| Formula | Symmetry | Case | Theory | Remark | Result | experiment |
|---|---|---|---|---|---|---|
| monoclinic BaSrSiO$_4$ | P2$_1$/c, #14 | - | r2SCAN+U ΔSCF, scaled to measurement | - | estimated energy of the first Ce³⁺ 4f–5d absorption band 3.55 eV | - |
| AgSbTe2 | R3m | - | r2SCAN+rVV10 | - | enthalpy of formation -0.04 eV per atom | AgSbTe2 (Fm-3m): formation enthalpy -44.5 kJ/mol (298 K, EMF) |
| monoclinic SrPt$_3$O$_6$(1 0 -1) surface | C2/m, #12 | - | r²SCAN | - | workfunction 5.40 eV | - |
| tetragonal InSbO$_4$ (indium antimonate) | I4$_1$md, #109 | - | r2SCAN+rVV10 | - | enthalpy of formation -1.75 eV per atom | - |
| tetragonal Ba$_2$SrCaF$_8$ | I4/mmm, #139 | - | SCAN | - | V/N 17.0 A^3/atom | - |
| orthorhombic HfMoSi(2 1 0) surface | Pnma, #62 | - | r²SCAN | - | surface energy per unit area 2.30 J/m² | - |
| orthorhombic WRu$_2$Ir(1 2 2) surface | Ama2, #40 | - | r²SCAN | - | surface energy per unit area 3.23 J/m² | - |
| triclinic Zn$_5$Ga$_{16}$Sn$_3$SbAs$_{23}$(0 0 1) surface | P1, #1 | - | r²SCAN | - | surface energy per unit area 0.54 J/m² | - |
| cubic TiTaRu$_2$ | Fm-3m, #225 | - | r²SCAN | - | B$_0$ 251 GPa | - |
| triclinic PbSc$_{23}$Se$_{24}$S$_{24}$ | P1, #1 | - | r²SCAN | - | density 4.14 g/cm³; cohesive energy 4.79 eV per atom; N(E$_F$) 0.114 per eV per atom | - |
| monoclinic Ti$_5$Si$_3$Te | P2$_1$/c, #14 | - | r²SCAN | - | magnetization M 0.00 μ_B/atom | - |
| phenacite-type zinc orthogermanate | - | - | HSE06 | - | calculated minimum direct energy gap 4.06 eV | band gap 4.68 eV |
| cubic NiCoRh$_4$O$_8$ | F-43m, #216 | - | r²SCAN | - | enthalpy of formation -0.97 eV per atom | - |
| hexagonal GdGa$_2$ | P6/mmm, #191 | - | r²SCAN | - | enthalpy of formation -0.74 eV per atom | formation enthalpy -218.4 kJ/mol (high-temperature direct synthesis calorimetry) |
| orthorhombic SmYGe$_2$ | Pmn2$_1$, #31 | - | r²SCAN | 4f moments left out | magnetization M 0.00 μ_B/atom | - |
| Ca7Cd4Sb4Te5 | R-3m | - | DD-RSH-CAM with spin-orbit coupling | - | calculated DD-RSH-CAM minimum direct gap minus fundamental gap 0.11 eV | - |
| hexagonal MoGa$_2$ | P6$_2$22, #180 | - | HSE06 | - | enthalpy of formation -0.04 eV per atom | - |
| L10 CoPt | P4/mmm | - | r²SCAN | - | V/N 13.4 A^3/atom | volume 13.34 Å³/atom (diffraction) |
| orthorhombic Ru$_3$IrTe$_8$ | Pnma, #62 | - | r²SCAN | - | magnetization M 0.00 μ_B/atom | - |
| rocksaline MgWN$_2$ | - | light: sun, lifetime: 1, gap: HSE06, bands: semilocal | HSE06, with r2SCAN's spin-orbit correction | - | calculated absorber band gap in the cell 1.55 eV | - |
| monoclinic Hf$_2$Si$_3$ | P2/m, #10 | - | r²SCAN | - | enthalpy of formation -0.48 eV per atom | - |
| monoclinic KV$_6$Si$_8$O$_{24}$ | C2/m, #12 | - | r²SCAN | the magnetic order is undecided | largest atomic magnetic moment 2.04 μB; J$_s$ 0.08 T; magnitude of the spin polarisation of the Fermi-level density of states 43 %; energy by which FM order is favored over the best competing order -75.2 meV per magnetic atom | - |
| rhombohedral Ga$_{12}$Al$_{11}$ReN$_{24}$(2-1-13) surface | R3, #146 | - | r²SCAN | may be polar | surface energy per unit area 2.41 J/m² | - |
| cubic BaMg$_4$Te$_5$ | P2$_1$3, #198 | - | r2SCAN+rVV10 | - | G 12 GPa; tensile modulus 32 GPa | - |